Simulation summary

With revPBE, we obtain for CsCl-type TiFe an elastic stiffness constant C33 of 372 GPa, an elastic stiffness constant C44 of 75.4 GPa and an elastic stiffness constant C66 of 75.4 GPa. Measurements on it find a C44 of 74.9 GPa (B2 (CsCl type), ultrasonic resonance and velocity).